Ba$_9$Sr$_{11}$O$_{20}$ (space group R$\bar{3}$m, rhombohedral) by DFT-r2SCAN => G 47 GPa, Young modulus 119 GPa
BaRh$_3$O$_6$ (space group C2/m, monoclinic) by r2SCAN+rVV10 => mean atomic volume 14.6 Å³/atom
RbCoO$_2$ (space group I$\bar{4}$2d, tetragonal) by DFT-r2SCAN => average altermagnetic spin splitting 0.006 eV, energy by which the lowest altermagnetic ordering is favored over its best non-AM competitor 132.6 meV per magnetic atom
NiVF8 (space group Pc) by r2SCAN+U => mean atomic volume 12.5 Å³/atom
Ta3Co3B2P (space group P-62m) by DFT-r2SCAN => E$_f$ -0.64 eV per atom
RbMnPO4 (space group Pna21) by r2SCAN+U => maximum magnetic moment on an individual atom 4.11 μB, μ$_{0M}$ 0.00 T, E(lowest non-FM order) − E(FM) -4.1 meV per magnetic atom [lab value: RbMnPO4 (P21): ordered moment = 4.21 μB (for Mn, 2 K, neutron powder diffraction)]
double perovskite Cs$_2$CuSbCl$_6$ by DFT-r2SCAN => mean atomic volume 28.1 Å³/atom
Sm(OH)S·H$_2$O (space group Pm, monoclinic) by vdW-DF-cx (remark: 4f levels left out) => computed band gap E$_g$ 3.24 eV